We ran PBEsol on a two-dimensional (2D) nanosheet of Sc2Te3 and found that its calculated smallest direct gap is 0.996 eV. When ordered MgZr0.5Ti0.5S3 in R3 (-3% strain along the [11-20] axis, no transverse cell relaxation) is calculated with PBE, the calculated smallest direct gap is 1.274 eV. When ordered AlP0.5Sb0.5 in P3m1 is calculated with PBE+SOC (remark: doubtful: the gap is so narrow that the bands may be crossed or inverted), the calculated smallest direct gap is 0.062 eV. When farringtonite Mg3P2O8 (under +1.5% shear between [100] and [010]) is calculated with HSE06@PBE, the calculated smallest direct gap is 6.942 eV. When Ga4Al2As5Sb in Pm is calculated with HSE06, the calculated smallest direct gap is 1.078 eV. We ran HSE06 on ordered Hf0.75Zr0.25O2 in P-4m2 and found that its calculated smallest direct gap is 6.073 eV. When stannite-type Cu2HgSiTe4 is calculated with SCAN (remark: doubtful: the gap is so narrow that the bands may be crossed or inverted), the calculated smallest direct gap is 0.144 eV. We ran HSE06@PBE on GeSi2N4 in P21/m (ε_biax = +3% in the (001) plane, all other strains zero) and found that its calculated smallest direct gap is 4.791 eV. When Sr2OI2 in Cmmm is calculated with HSE06@PBE, the calculated smallest direct gap is 3.638 eV. We ran PBEsol on Zn7S5Se2 in I-4m2 and found that its calculated smallest direct gap is 1.713 eV. We ran HSE06 on B1 RbH and found that its calculated smallest direct gap is 3.586 eV. In experiments on it, the optical gap is 4.91 eV (at an unstated temperature, by optical transmission). When ordered Ge0.5Si0.5S2 in I-4 (ε_[110] = +1.2%, uniaxial) is calculated with RPBE, the calculated smallest direct gap is 2.482 eV.